Computed values

r2SCAN gives triclinic Pd13As2 (P-1) a volume of 15.2 Å³/atom.

r2SCAN+rVV10 predicts that cubic SnSe2(1 0 0) (Pa-3) has a surface energy of 0.23 J/m2.

r2SCAN+rVV10 gives Cu2CTe3 (P21/m) a volume of 22.7 Å³/atom.

r2SCAN predicts that L12 TiPt3 (Pm-3m) has a magnetic moment of 0.00 μB/atom.

r2SCAN+U gives cubic ZnNiFe4O8 (F-43m) a largest atomic moment of 4.01 μB, a magnetisation of 1.39 T and a lead of parallel spins over the best other order of -35 meV per magnetic atom. In experiments on Ni0.5Zn0.5Fe2O4 (alloy, spinel, Fd-3m), the saturation magnetisation is 0.4946 T (ceramic, at 10 kOe, 1.11% porosity, vibrating sample magnetometer).

r2SCAN predicts that orthorhombic Y12Fe2Ru3Pb(0 0 1) (Immm) has a surface energy of 1.05 J/m2.

r2SCAN predicts that monoclinic In3WO6 (Cm) has a density of 6.36 g/cm³, an energy above competing phases of 47 meV/atom, a cohesive energy of 5.04 eV/atom and a states at Fermi level of 0.08 per eV per atom.

r2SCAN+DMFT at 600 K with a fixed double counting, paramagnetic predicts that Ti5TaC5 (C2/m) has a paramagnet's gap by DMFT of 0.0 eV, a mass enhancement by DMFT of 1.12, an electronic heat capacity coefficient γ by DMFT, per formula unit of 9.0 mJ/(mol K²), a largest instantaneous local moment along one axis by DMFT of 1.52 μB and a paramagnet's largest lasting local moment along one axis by DMFT of 0.11 μB.

r2SCAN gives orthorhombic Ti6Mn5Ir (Immm) a volume of 13.7 Å³/atom.

r2SCANh gives triclinic Na4TiO4 (P-1) a volume of 13.8 Å³/atom.

r2SCAN gives tetragonal Ga2N (I-42d) a density of 6.20 g/cm³, an energy above competing phases of 440 meV/atom, a cohesive energy of 3.48 eV/atom and a states at Fermi level of 0.13 per eV per atom.

r2SCAN predicts that CoTcO3 (R-3) has a density of 6.41 g/cm³, an energy above competing phases of 35 meV/atom and a cohesive energy of 5.33 eV/atom.

r2SCAN gives Fe6Pd (P4/nmm) a largest atomic moment of 3.13 μB, a magnetisation of 2.28 T, a size of the spin polarisation at Fermi level of 65 % and a lead of parallel spins over the best other order of 4 meV per magnetic atom.

LDA+U, by the generalised Bloch theorem predicts that hexagonal CuFeRh2O5 (P-6m2) has a period of the spin spiral, by the generalised Bloch theorem of 5 Å.

r2SCAN+U predicts that tetragonal Mn2FeF6 (P4_2/mnm) has a volume of 12.9 Å³/atom.

HSE06 predicts that α-cristobalite SiO2 (P4_12_12) has a computed least direct gap of 7.52 eV. As measured, SiO2 (P42/mnm) has an optical gap of 8.75 eV (single crystal, 290 K, optical absorption threshold).

r2SCAN gives trigonal Cu2ScAlO4 (P3) a density of 4.84 g/cm³, an energy above competing phases of 68 meV/atom and a cohesive energy of 5.72 eV/atom.

r2SCAN predicts that orthorhombic Ho2CuO4 (Cmce) has a density of 8.85 g/cm³ and an energy above competing phases of 12 meV/atom.

r2SCAN gives monoclinic Sc2RhO5 (Cc) a density of 4.97 g/cm³, an energy above competing phases of 77 meV/atom, a cohesive energy of 6.16 eV/atom and a states at Fermi level of 0.18 per eV per atom.

r2SCAN+U predicts that tetragonal Li2CrVO4 (I-4m2) has a volume of 8.6 Å³/atom.

r2SCAN+rVV10 predicts that rhombohedral SrGe4 (R-3m) has a formation energy of -0.30 eV/atom.

r2SCAN predicts that monoclinic Co2Hf2NbN5 (P2_1/m) (remark: the magnetic order is undecided) has a magnetic moment of 0.03 μB/atom.

r2SCAN+rVV10 predicts that monoclinic BiAuO(SO4) (P2_1/c) has a density of 7.21 g/cm³, an energy above competing phases of 93 meV/atom and a cohesive energy of 4.14 eV/atom.

r2SCAN with spin-orbit coupling in second variation predicts that orthorhombic MnCo5Al6 (Cmmm) has an orbital moment of the most magnetic atom in r2SCAN of 0.018 μB.